Calculated properties

With r²SCAN, we obtain for Pd2SrY (P4/mmm) a shear modulus of 26 GPa and a Young's modulus of 68 GPa.

With r2SCAN+U, we obtain for FeMg6O8 (Fm-3m) a volume of 9.7 Å³/atom.

With r2SCAN+D4, we obtain for hexagonal Bi2Ge2Te5 a volume of 31.3 Å³/atom.

When TeY (Fm-3m) is measured, the volume is 28.57 Å³/atom (diffraction). Calculations on TeY (P63/mmc) with r2SCAN+rVV10 yield a volume of 29.3 Å³/atom.

Calculations on a dilute Bi solute in BiMo16W15 (F-43m) with r²SCAN yield a heat of solution of the dopant of 3.16 eV, a heat of solution of the dopant at saturation of 3.16 eV, a change of volume by one atom of the dopant of 6.5 Å³ and a binding energy of the dopant with a vacancy of 1.38 eV.

With RPBE, we obtain for B6Co21Sb2(111) surface (Fm-3m) an adsorption energy of H by RPBE of -0.41 eV, an adsorption energy of S by RPBE of -1.613 eV and an adsorption energy of H less that of S by RPBE of 1.21 eV.

With r²SCAN, we obtain for B8Si2Y5 (P4/mbm) a shear modulus of 106 GPa and a Young's modulus of 249 GPa.

Calculations on Bi2FInO4 (C2/m) with r²SCAN yield a calculated band gap of 2.73 eV.